{"compound": "Mg3Hg3Se5Te", "space_group": "P3m1", "method": "DFT (r2SCAN)", "atomic volume [A^3/atom]": 28.9}
{"compound": "Pd2CoNiSb8", "space_group": "P-1", "system": "(001)-plane biaxial strain: +0.75%", "method": "DFT-PBEsol", "atomic volume [A^3/atom]": 21.3}
{"compound": "Li2SiO3", "space_group": "Cmc21", "method": "DFT (LDA)", "atomic volume [A^3/atom]": 9.6, "expt.": "volume 9.83 Å³/atom (298 K, diffraction)"}
{"compound": "La2FeRhGe4", "space_group": "Amm2", "system": "(010)-plane biaxial strain: -0.75%", "method": "MACE-MPA-0 (machine-learned potential)", "atomic volume [A^3/atom]": 20.3}
{"compound": "Y3Ga2SiGe", "space_group": "Cm", "method": "r2SCAN+SOC", "atomic volume [A^3/atom]": 21.9}
{"compound": "Zn2SSe", "space_group": "R3m", "system": "at 3 GPa", "method": "Stillinger-Weber (force field)", "atomic volume [A^3/atom]": 20.7}
{"compound": "Zr6CAs", "space_group": "R-3", "method": "MS-B86bl", "atomic volume [A^3/atom]": 20.2}
{"compound": "TiTaO4", "space_group": "I-4m2", "system": "(001)-plane biaxial strain: -0.8%", "method": "DFT-PBEsol", "atomic volume [A^3/atom]": 12.2}
{"compound": "PdO2F5", "space_group": "P1", "system": "P = 1 GPa", "method": "DFT (LDA)", "atomic volume [A^3/atom]": 11.0}
{"compound": "Ir2Cu2Al3", "space_group": "I4mm", "method": "PET-OMat-S (machine-learned potential)", "atomic volume [A^3/atom]": 13.5}
{"compound": "HfSn4S8Se2", "space_group": "C2/m", "system": "(001)-plane biaxial strain: -1.5%", "method": "rev-vdW-DF2", "atomic volume [A^3/atom]": 23.3}
{"compound": "AgAu2Pb", "space_group": "Cmc21", "system": "-0.75% biaxial strain in the (100) plane", "method": "hybrid DFT (HSE06)", "atomic volume [A^3/atom]": 21.1}
{"compound": "VTaMoMn", "space_group": "P4_2/mmc", "method": "SevenNet-l3i5 (machine-learned potential)", "atomic volume [A^3/atom]": 14.6}
{"compound": "CuGa4AlTe8", "space_group": "P-42m", "system": "under uniaxial strain of +3% in the [001] direction", "method": "hybrid DFT (HSE06)", "atomic volume [A^3/atom]": 30.9}
{"compound": "Ti2VSi3", "space_group": "Amm2", "system": "+1% biaxial strain in the (010) plane", "method": "DFT-PBEsol", "atomic volume [A^3/atom]": 13.8}
{"compound": "Ta3Co2", "space_group": "I4/mmm", "method": "EAM (force field)", "atomic volume [A^3/atom]": 15.2}